First-principles data

Q: What does PBEsol+SOC give for the (0001) hexagonal HoH3O3 surface (3.5 Å film)?
A: The largest spin moment on one atom is 3.744 μB and the largest orbital moment on one atom, in size is 4.086 μB.

Q: What does PET-OMAD-S (machine-learned potential) give for NaAgC2 [P4/mmm]?
A: The shear modulus (Hill average) is 19.70 GPa, the Young's modulus (Hill average) is 50.92 GPa, the elastic constant C11 is 41.31 GPa, the elastic constant C12 is 12.36 GPa, the elastic constant C13 is 1.44 GPa and the elastic constant C33 is 395.4 GPa.

Q: What does DFT (PBEsol) give for ScNbB3 [Cmcm]?
A: The density of states within about 0.4 eV of the Fermi level is 0.290 states/eV per atom.

In the lab, undoped LaAlO3 (R-3c) shows a band gap of 5.6 eV (single crystal, optical measurement).
Task: estimate the hybrid DFT (HSE06) result for Ti substituting for La in rhombohedral LaAlO3 [R-3c] (1 in 8) (remark: doubtful).
Answer: calculated widest gap near the Fermi level 2.997 eV

Experimentally, MoTe2 (P63/mmc) has a = 3.518, c = 13.974 Å (2H, literature diffraction data).
Task: estimate the r2SCAN+rVV10 result for 2H-molybdenum(IV) telluride.
Answer: lattice constant a 3.542 Å and lattice constant c 14.18 Å

Task: estimate the hybrid DFT (HSE06) result for Ru on the Mg site (Ru_{Mg}) in akimotoite (magnesium metasilicate) (1 in 14).
Answer: lattice constant a 4.722 Å, lattice constant c 13.63 Å, mean distance from the doped site to its 6 nearest neighbours 2.106 Å and change in volume per atom 0.447 %

Task: estimate the DFT (r2SCAN) result for Rb2PdBr4Cl2 [I4/mmm] (remark: doubtful).
Answer: hole mass (harmonic mean over directions) 1.063 m_e

Task: estimate the DFT (r2SCAN) result for the (100) TaMo6 surface [I4/mmm] (6.3 Å film).
Answer: mean distance to the nearest neighbour 2.541 Å, distance between the film's outermost nuclei 4.937 Å and shortest distance between two atoms 2.490 Å

Q: What does r2SCAN+D4 give for a neutral Cd vacancy (V_{Cd}) (site 2 of 6) in Cd3ZnS4 [Pm] (32-atom cell, from the pure elements) (remark: doubtful: it includes the strain energy of another functional's geometry)?
A: The formation energy is 4.51 eV.

Task: estimate the DFT (PBEsol) result for Ba2UMnS6 [Fm-3m].
Answer: volume 23.8 Å³ per atom

Q: What does SevenNet-0 (machine-learned potential) give for a neutral S vacancy (V_{S}) (next to 1 Au and 3 Cr) in AuCr4GaS8 [F-43m] (28-atom cell, from the pure elements) (remark: not the ground state)?
A: The formation energy is 1.77 eV.

Task: estimate the DFT (r2SCAN) result for CaSb [P63/mmc].
Answer: formation energy -1.10 eV per atom